Computed values

tetragonal Al2NbO6Sr (space group P4/mmm) was studied in MACE-MPA-0 (machine-learned potential), where its lowest zone-center optical phonon frequency (negative if imaginary) equals -306.9 cm^-1.

CdHg3Se4 (space group P-43m) (-1.5% biaxial strain in the (001) plane) was studied in GGA-PBEsol, where its lowest zone-center optical phonon frequency (negative if imaginary) equals 14.99 cm^-1.

Within SevenNet-l3i5+D3(BJ) (machine-learned potential), orthorhombic BaO7Sn2Zr (space group Imma) is found to have a lowest zone-center optical phonon frequency (negative if imaginary) of -161.5 cm^-1.

tetragonal NbO4Zr (space group P-4m2) was studied in MACE-MPA-0 (machine-learned potential), where its lowest zone-center optical phonon frequency (negative if imaginary) equals 39.38 cm^-1.

Within MACE-MPA-0 (machine-learned potential), tetragonal CdMg2O4Zn (space group P4/mmm) ((100) biaxial strain, ε = -1.5%) is found to have a lowest zone-center optical phonon frequency (negative if imaginary) of 59.40 cm^-1.

tetragonal InLiO (space group P4/mmm) ((001) biaxial strain, ε = +1%) was studied in GGA-PBE, where its lowest zone-center optical phonon frequency (negative if imaginary) equals 66.49 cm^-1.

rhombohedral C2NbTa (space group R3m) was studied in PET-OMAD-S (machine-learned potential), where its lowest zone-center optical phonon frequency (negative if imaginary) equals 101.9 cm^-1.

Within MACE-MPA-0 (machine-learned potential), cubic C4Mo3Ta (space group Pm-3m) is found to have a lowest zone-center optical phonon frequency (negative if imaginary) of -136.9 cm^-1.

hexagonal AuPt (space group P-6m2) was studied in GGA-PBEsol, where its lowest zone-center optical phonon frequency (negative if imaginary) equals 38.67 cm^-1.

Within GGA-PBEsol, orthorhombic GeSi (space group Pmma) ((100) biaxial strain, ε = +1.2%) is found to have a lowest zone-center optical phonon frequency (negative if imaginary) of 96.57 cm^-1.

Ga5P4As (space group R3m) was studied in PET-MAD-S 1.6+D3(BJ) (machine-learned potential), where its lowest zone-center optical phonon frequency (negative if imaginary) equals 51.80 cm^-1.

tetragonal As2Pd2Sr (space group I4/mmm) was studied in GGA-PBE, where its lowest zone-center optical phonon frequency (negative if imaginary) equals 20.15 cm^-1.

Within PBE+D3(BJ), orthorhombic AlHO2 (space group Cmc21) ((010) biaxial strain, ε = -0.8%) is found to have a lowest zone-center optical phonon frequency (negative if imaginary) of 229.1 cm^-1, a direction-averaged optical dielectric constant of 2.899 and a directionally averaged long-wavelength refractive index of 1.702. Experimentally, unstrained AlHO2 (Cmc21) has a refractive index of 1.652 (at 589 nm, middle principal value, optical mineralogy).

Within MACE-MPA-0 (machine-learned potential), monoclinic Cd4STe3 (space group Pm) is found to have a lowest zone-center optical phonon frequency (negative if imaginary) of -48.71 cm^-1.

Within SevenNet-l3i5 (machine-learned potential), orthorhombic HfO9Sn3Zr2 (space group Cmmm) is found to have a lowest zone-center optical phonon frequency (negative if imaginary) of -166.1 cm^-1.

Within PET-OMAD-S (machine-learned potential), rhombohedral Ag2O6TiW (space group R3) is found to have a lowest zone-center optical phonon frequency (negative if imaginary) of 72.07 cm^-1.

Within revPBE+D3, w-BN ((0001) biaxial strain, ε = -1.2%) is found to have a lowest zone-center optical phonon frequency (negative if imaginary) of 491.2 cm^-1.

cubic Co3O4 ((001) biaxial strain, ε = +3%) was studied in CHGNet 0.3.0 (machine-learned potential), where its lowest zone-center optical phonon frequency (negative if imaginary) equals 96.88 cm^-1.

Within DFT-LDA, tetragonal Br2CdF2K2 (space group P4/mmm) is found to have a lowest zone-center optical phonon frequency (negative if imaginary) of 47.33 cm^-1.

A 2D slab of AsB was studied in GFN1-xTB (tight binding), where its lowest zone-center optical phonon frequency (negative if imaginary) equals -190.1 cm^-1.

rhombohedral Sb ((0001) biaxial strain, ε = +2%) was studied in PBE+D3, where its lowest zone-center optical phonon frequency (negative if imaginary) equals 85.55 cm^-1.

rhombohedral InN2Y (space group R3m) was studied in WC, where its lowest zone-center optical phonon frequency (negative if imaginary) equals 81.41 cm^-1.

trigonal Pb4SnTe6Zn (space group P-3m1) was studied in MACE-MPA-0 (machine-learned potential), where its lowest zone-center optical phonon frequency (negative if imaginary) equals -29.79 cm^-1.

In3GaSb2As2 (space group R3m) was studied in SevenNet-l3i5 (machine-learned potential), where its lowest zone-center optical phonon frequency (negative if imaginary) equals 17.28 cm^-1.

wurtzite InAs (space group P63mc) was studied in r2SCAN+D3(BJ), where its lowest zone-center optical phonon frequency (negative if imaginary) equals 39.67 cm^-1.

tetragonal In2O6Pb3 (space group I4/mmm) was studied in r2SCAN meta-GGA, where its lowest zone-center optical phonon frequency (negative if imaginary) equals -138.1 cm^-1.

rhombohedral CHf2Si (space group R-3m) was studied in PET-OMAD-S (machine-learned potential), where its lowest zone-center optical phonon frequency (negative if imaginary) equals 118.4 cm^-1.

monoclinic Cd2PbSeTe2 (space group Cm) was studied in GGA-PBEsol, where its lowest zone-center optical phonon frequency (negative if imaginary) equals 12.87 cm^-1.

monoclinic Al2BGaN4 (space group Cm) was studied in SevenNet-l3i5 (machine-learned potential), where its lowest zone-center optical phonon frequency (negative if imaginary) equals -300.1 cm^-1.

trigonal CsI2Rb (space group P-3m1) was studied in GGA-PBEsol, where its lowest zone-center optical phonon frequency (negative if imaginary) equals 44.22 cm^-1 and its direction-averaged optical dielectric constant equals 2.883.

orthorhombic SeSn (space group Pnma) ((100) biaxial strain, ε = -0.8%) was studied in DFT-LDA, where its lowest zone-center optical phonon frequency (negative if imaginary) equals 33.05 cm^-1.

A 2D slab of MoS4W (under an in-plane biaxial strain of -2%) was studied in GFN1-xTB (tight binding), where its lowest zone-center optical phonon frequency (negative if imaginary) equals 122.6 cm^-1.